DFT results

Nb2TiHfO8 (Pmmm) / PET-OMat-S (machine-learned potential) / G_Hill: 79.87 GPa / Young's modulus (Voigt–Reuss–Hill average): 212.8 GPa
TiTa2W2Cr (C2/m), [100] axis strained uniaxially by +1.2% / SevenNet-l3i5 (machine-learned potential) / average volume per atom: 16.4 Å³/atom
ordered Sn0.5Si0.5C (P-4m2) / PBEsol / formation energy: 0.34 eV atom⁻¹
beta-CuCl / optB88-vdW / formation energy: -0.56 eV atom⁻¹ [observed: CuCl (zincblende, F-43m): formation enthalpy = -134.7 kJ/mol, or -0.698 eV/atom (298 K)]
ordered Cd0.5Zn0.5Se (P3m1) / LDA / calculated smallest valence-to-conduction band gap at the same k-point: 0.677 eV [observed: Cd0.5Zn0.5Se (alloy, F-43m): band gap = 2.1 eV (experimental value quoted from Adachi's 2009 compilation)]
AlTaO4 (Cmc21), -0.75% biaxial strain in the (001) plane / PBEsol (remark: doubtful) / m_e*: 2.15 m₀
Sr2ZrNbO6 (I4/m) / SCAN (remark: doubtful: it includes the strain energy of another functional's geometry) / relative total energy (P4/mmm phase taken as zero): -16.70 meV per atom
PdPtGeSi (Pm), at a pressure of 5 GPa / PBEsol / distance from germanium to the furthest atom in its first coordination sphere: 2.880 Å / relative volume change: -2.757 %